Calculated properties

Hf7ZrO16 in P-1, No. 2 was studied in G0W0 with spin-orbit coupling, where its theoretical band gap equals 6.04 eV.
Within HSE06, TiV2O7 in Pa-3 is found to have a theoretical band gap of 3.49 eV.
K2MnSe2 in Ibam, No. 72 was studied in HSE06, where its theoretical band gap equals 3.18 eV.
Zr2Co in I4/mcm, No. 140 was studied in r2SCAN, where its theoretical band gap equals 0.00 eV. When it is measured, the band gap is 0 eV (a metal, no gap).
BaY2Te4 in Pnma, No. 62 was studied in HSE06, where its theoretical band gap equals 1.42 eV.
Ca2Ge7O16 in P-4b2, No. 117 was studied in PBE0, where its theoretical band gap equals 5.82 eV. Measurements on it find an optical gap of 5.5 eV (powder, diffuse reflectance).
SrGa2B2O7 in Cmcm, No. 63 was studied in HSE06, where its theoretical band gap equals 6.02 eV.
Tl24PbZn7Cl40 in I-4m2, No. 119 was studied in HSEsol, where its theoretical band gap equals 3.76 eV.
Within HSE06, Nd2W3O12 in C2/c (remark: 4f levels left out) is found to have a theoretical band gap of 5.28 eV.
Within HSE06, HoTiTaO6 in P21/c, No. 14 (remark: 4f levels left out) is found to have a theoretical band gap of 5.17 eV.
Within r2SCANh, Zn32PoO16S15 in I-4 is found to have a theoretical band gap of 1.81 eV.
ZrGa8C7 in R-3m, No. 166 was studied in HSE06, where its theoretical band gap equals 0.40 eV.
Within DD-r2SCANH with spin-orbit coupling, Sr3Si2As4 in C2/c, No. 15 is found to have a theoretical band gap of 1.76 eV.
Within r2SCAN, Pt2Bi5 in C2/c is found to have a theoretical band gap of 0.00 eV.
Zr3GaC2 in P63/mmc, No. 194 was studied in HSE06, where its theoretical band gap equals 0.00 eV.
Within r2SCAN, MAX-phase Cr2GaN is found to have a theoretical band gap of 0.00 eV.